DFT (PBE) gives cubic aluminum arsenide (+4.5% uniaxial strain along [001]) a volume of 24.0 Å³ per atom. Measurements on unstrained AlAs (F-43m) find a volume of 22.67 Å³/atom (diffraction).
r2SCAN meta-GGA predicts that Al (Fm-3m) (+0.75% biaxial strain in the (001) plane) (remark: doubtful: the k-mesh, or the interpolation on it, may be too coarse) has a volume of 16.1 Å³ per atom. In the lab, unstrained Al (Fm-3m) shows a volume of 16.41 Å³/atom (diffraction).
r2SCAN meta-GGA predicts that Pt2Si (I4/mmm) (+1.5% biaxial strain in the (001) plane) has a volume of 15.6 Å³ per atom. Experiment gives unstrained Pt2Si (I4/mmm) a volume of 15.49 Å³/atom (diffraction).
DFT-LDA gives rocksalt lead(II) selenide (Fm-3m) a volume of 27.5 Å³ per atom. Experiment gives it a volume of 28.67 Å³/atom (298 K, diffraction).
MACE-MPA-0 (machine-learned potential) gives Al2MoZr3N2 (P3m1) a volume of 15.7 Å³ per atom.
PET-OMat-S (machine-learned potential) gives ScInAlN3 (P3m1) (+3% uniaxial strain along [0001]) a volume of 11.2 Å³ per atom.
AM05 gives vacancy-ordered double perovskite cesium hexachlorostannate(IV) (Fm-3m) (+0.5% biaxial strain in the (001) plane) a volume of 34.0 Å³ per atom. Measurements on unstrained Cs2SnCl6 (Fm-3m) find a volume of 30.77 Å³/atom (diffraction).
PET-MAD-S 1.6 (machine-learned potential) gives CsCl-type AgMg a volume of 18.0 Å³ per atom. As measured, AgMg (Pm-3m) has a volume of 18.00 Å³/atom (diffraction).